{"compound": "thortveitite-type In2Ge2O7", "space_group": "C2/m", "method": "LDA", "average volume per atom [Å³/atom]": 12.8, "experiment": "volume = 12.54 Å³/atom (diffraction)"}
{"compound": "Sc4Bi3S", "space_group": "Cmmm", "method": "SevenNet-l3i5 (machine-learned potential)", "average volume per atom [Å³/atom]": 25.1}
{"compound": "tetragonal SrMnSn", "space_group": "P4/nmm", "system": "under an applied pressure of 0.5 GPa", "method": "r²SCAN", "average volume per atom [Å³/atom]": 27.8, "experiment": "SrMnSn (P4/nmm) at ambient pressure: volume = 28.01 Å³/atom (diffraction)"}
{"compound": "alpha-TiAu", "system": "biaxial ε∥ = -3%, (110) plane", "method": "r²SCAN", "average volume per atom [Å³/atom]": 16.2, "experiment": "unstrained TiAu (Pm-3m): volume = 17.23 Å³/atom (diffraction)"}
{"compound": "tetragonal YbLa2O4I", "space_group": "P4/mmm", "system": "biaxial ε∥ = +3%, (001) plane", "method": "r²SCAN", "average volume per atom [Å³/atom]": 20.2}
{"compound": "monoclinic CdSnZn2Te4", "space_group": "C2/m", "method": "PBEsol", "average volume per atom [Å³/atom]": 25.4}
{"compound": "orthorhombic Mg2AlSi2", "space_group": "Immm", "system": "uniaxial [010] strain of +1.6%", "method": "PBEsol", "average volume per atom [Å³/atom]": 18.0}
{"compound": "Mn3Co4", "space_group": "I4mm", "method": "r²SCAN", "average volume per atom [Å³/atom]": 12.4}
{"compound": "orthorhombic NaAcPb2S4", "space_group": "Cmme", "method": "r²SCAN", "average volume per atom [Å³/atom]": 26.9}
{"compound": "hexagonal La3Sb2Te", "space_group": "P6_3/mmc", "method": "PBEsol", "average volume per atom [Å³/atom]": 33.7}
{"compound": "tetragonal CsNaOsO4", "space_group": "I-4", "method": "PET-OMat-S (machine-learned potential)", "average volume per atom [Å³/atom]": 24.6}
{"compound": "rhombohedral lanthanum aluminate", "space_group": "R-3c", "method": "r²SCAN", "average volume per atom [Å³/atom]": 10.9, "experiment": "volume = 10.85 Å³/atom (diffraction)"}
{"compound": "tetragonal Ba3In2O5Se", "space_group": "P4/mmm", "method": "PBEsol", "average volume per atom [Å³/atom]": 18.5}
{"compound": "Te2PtS6", "space_group": "C2/m", "method": "optPBE-vdW", "average volume per atom [Å³/atom]": 24.6}
{"compound": "tetragonal La2Ga2In2O", "space_group": "I4/mmm", "method": "r²SCAN", "average volume per atom [Å³/atom]": 24.7}
{"compound": "LaIrSi", "space_group": "P213", "system": "at 0.5 GPa", "method": "OFR2", "average volume per atom [Å³/atom]": 21.5, "experiment": "LaIrSi (P213) at ambient pressure: volume = 21.47 Å³/atom (diffraction)"}
{"compound": "monoclinic Ga2B3N5", "space_group": "Cm", "method": "HSE06", "average volume per atom [Å³/atom]": 7.8}
{"compound": "B20 manganese monogermanide", "system": "uniaxial [001] strain of +1.5%", "method": "PBEsol", "average volume per atom [Å³/atom]": 12.9}
{"compound": "trigonal Sc2CdGeO5", "space_group": "P3m1", "method": "r²SCAN+rVV10", "average volume per atom [Å³/atom]": 12.8}
{"compound": "Co6PtGe4", "space_group": "P3m1", "method": "r²SCAN", "remark": "doubtful", "average volume per atom [Å³/atom]": 13.2}
{"compound": "C2H9N4O4P", "space_group": "Cc", "system": "at 1 GPa", "method": "PET-OMat-S+D3(BJ) (machine-learned potential)", "average volume per atom [Å³/atom]": 8.5, "experiment": "C2H9N4O4P (Cc) at ambient pressure: volume = 9.31 Å³/atom (293 K, diffraction)"}
{"compound": "monoclinic Ag2ZnSiSeTe3", "space_group": "Cm", "method": "r²SCAN", "average volume per atom [Å³/atom]": 28.4}
{"compound": "monoclinic Hf2Ti4NiSb", "space_group": "Pm", "system": "biaxial ε∥ = +0.8%, (100) plane", "method": "r²SCAN", "average volume per atom [Å³/atom]": 17.8}
{"compound": "orthorhombic InB3N3P", "space_group": "Amm2", "system": "under an applied pressure of 2 GPa", "method": "r²SCAN", "average volume per atom [Å³/atom]": 13.9}
{"compound": "orthorhombic B4P3Sb", "space_group": "Amm2", "method": "GFN1-xTB (tight binding)", "average volume per atom [Å³/atom]": 13.1}
{"compound": "rock-salt tantalum carbide", "space_group": "Fm-3m", "system": "uniaxial [110] strain of +1.6%", "method": "MACE-MPA-0 (machine-learned potential)", "average volume per atom [Å³/atom]": 11.2, "experiment": "unstrained TaC (Fm-3m): volume = 11.04 Å³/atom (diffraction)"}
{"compound": "monoclinic C12H12S4", "space_group": "C2/m", "system": "under an applied pressure of 4.5 GPa", "method": "HSE06+D3", "average volume per atom [Å³/atom]": 9.3}
{"compound": "orthorhombic PbAg2GeO4", "space_group": "I222", "system": "under an applied pressure of 4 GPa", "method": "SCAN", "average volume per atom [Å³/atom]": 14.1}
{"compound": "tetragonal MgNi2Ga", "space_group": "P4_2/mmc", "method": "SOGGA", "average volume per atom [Å³/atom]": 12.6}
{"compound": "trigonal RbKNaSb", "space_group": "P-3m1", "method": "r²SCAN", "average volume per atom [Å³/atom]": 39.5}
{"compound": "BaNiTe2O8", "space_group": "R-3", "method": "r²SCAN", "average volume per atom [Å³/atom]": 14.6}
{"compound": "orthorhombic Sr3LaRuZnO8", "space_group": "Amm2", "system": "biaxial ε∥ = +0.8%, (100) plane", "method": "PBEsol", "average volume per atom [Å³/atom]": 13.7}